Calculated properties

Task: estimate the LDA result for chalcopyrite zinc germanium arsenide (+3.6% biaxial strain in the (110) plane).
Answer: average volume per atom 23 Å³ per atom
In experiments on unstrained ZnGeAs2 (I-42d), the volume is 22.40 Å³/atom (diffraction).

Task: estimate the r2SCAN result for SrLu2S2H4 [I4/mmm] (-0.5% uniaxial strain along [100]).
Answer: computed Eg^dir 2.141 eV